Simulation summary

rhombohedral ordered Al0.5In0.5S [R-3m, No. 166] by optB88-vdW => ΔE_f -1.00 eV/atom
hexagonal SnWS2Se2 [P-6m2, No. 187] by RPA@r²SCAN => ΔE_f -0.43 eV/atom
hexagonal RbLuO2 [P63/mmc, No. 194] by DFT-r2SCAN => ΔE_f -2.98 eV/atom
tetragonal NbRu2Ni [P4/mmm, No. 123] by RPA@r²SCAN => ΔE_f -0.20 eV/atom
monoclinic Br2ICl [C2/m, No. 12] by rVV10 => ΔE_f -0.43 eV/atom
hexagonal BaLaIn4 [P6/mmm, No. 191] by DFT-PBEsol => ΔE_f -0.50 eV/atom
tetragonal BaCd2Ge2 [I4/mmm, No. 139] by BEEF-vdW => ΔE_f -0.35 eV/atom
tetragonal TiRu5Si4 [P4/mmm, No. 123] by DFT-PBEsol => ΔE_f -0.73 eV/atom
B4N3P [P3m1] by DFT-PBEsol => ΔE_f -0.70 eV/atom
tetragonal MgSn3 [I4/mmm, No. 139] by AM05 (remark: doubtful: it includes the strain energy of another functional's geometry) => ΔE_f -0.07 eV/atom
Ga2Al4N5P [P3m1] by DFT-PBEsol => ΔE_f -0.89 eV/atom
RbLiCdO2 [C2/m] by DFT-r2SCAN => ΔE_f -1.48 eV/atom
tetragonal MgMoPd6 [P4/mmm, No. 123] by PET-OMAD-S (machine-learned potential) => ΔE_f -0.32 eV/atom
orthorhombic ordered Cd0.5Zn0.5Te [Pmc21, No. 26] by PET-OMat-S (machine-learned potential) => ΔE_f -0.46 eV/atom
monoclinic Al2BNP2 [Cm, No. 8] by optPBE-vdW => ΔE_f -0.66 eV/atom
rhombohedral Y3AlN4 [R3m, No. 160] by SevenNet-0 (machine-learned potential) => ΔE_f -1.34 eV/atom
La3SnN [Imm2] by DFT (LDA) (remark: doubtful: it includes the strain energy of another functional's geometry) => ΔE_f -0.94 eV/atom
trigonal Sn6SSeTe4 [P3m1, No. 156] by rVV10 => ΔE_f -0.37 eV/atom
LaMnSi3 [I4mm] by PET-OMat-S (machine-learned potential) => ΔE_f -0.49 eV/atom
tetragonal ordered GeS0.4Se0.6 [I4/mmm, No. 139] by DFT-PBEsol => ΔE_f -0.25 eV/atom
monoclinic LuHfGe4 [Pm, No. 6] by PET-OMAD-S (machine-learned potential) => ΔE_f -0.62 eV/atom
tetragonal RhPt2Zn3 [P4/mmm, No. 123] by r²SCAN+rVV10 => ΔE_f -0.57 eV/atom
orthorhombic ordered Sc0.25Ga0.5Al0.25N [Amm2, No. 38] by WC => ΔE_f -0.97 eV/atom
orthorhombic ordered YSc0.5In0.5N2 [Pmmm, No. 47] by DFT-r2SCAN => ΔE_f -1.50 eV/atom
Pt2Si [I4/mmm] by PET-OMAD-S (machine-learned potential) => ΔE_f -0.51 eV/atom [lab value: formation enthalpy -190 kJ/mol, or -0.64 eV/atom (298.15 K, calorimetry)]
tetragonal BaZnTiSe4 [P4/nbm, No. 125] by DFT-r2SCAN => ΔE_f -1.48 eV/atom
Zn2SeTe [P3m1] by DFT-r2SCAN => ΔE_f -0.67 eV/atom
monoclinic CuAgIn [Cc, No. 9] by WC => ΔE_f 0.03 eV/atom
trigonal Rh3Zn2Sb [P-3m1, No. 164] by r²SCAN+SOC => ΔE_f -0.47 eV/atom
Mg2InHf3Ir6 [Immm] by DFT-HSE06 => ΔE_f -0.91 eV/atom
trigonal CaBeAsH [P3m1, No. 156] by DFT-HSE06 => ΔE_f -0.82 eV/atom
BaSnSSe [Pmm2] by DFT-HSE06 => ΔE_f -1.32 eV/atom